DFT results

Within PET-OMat-S (machine-learned potential), ZnAl2SnN4 (Pm) (Pm configuration, 62% heteroatomic pairs) is found to have a volume of 12.2 Å³/atom.
FePt3 (I4/mmm) (+0.75% biaxial strain in the (001) plane) was studied in DFT-LDA, where its volume equals 14.1 Å³/atom. As measured, unstrained FePt3 (Pm-3m) has a volume of 14.42 Å³/atom (diffraction).
Within DFT (PBEsol), Hf5MoRu4 (P4/mmm) is found to have a volume of 16.8 Å³/atom.
MnPt4Cd3 (Pmmm) was studied in MACE-MPA-0 (machine-learned potential), where its volume equals 16.9 Å³/atom.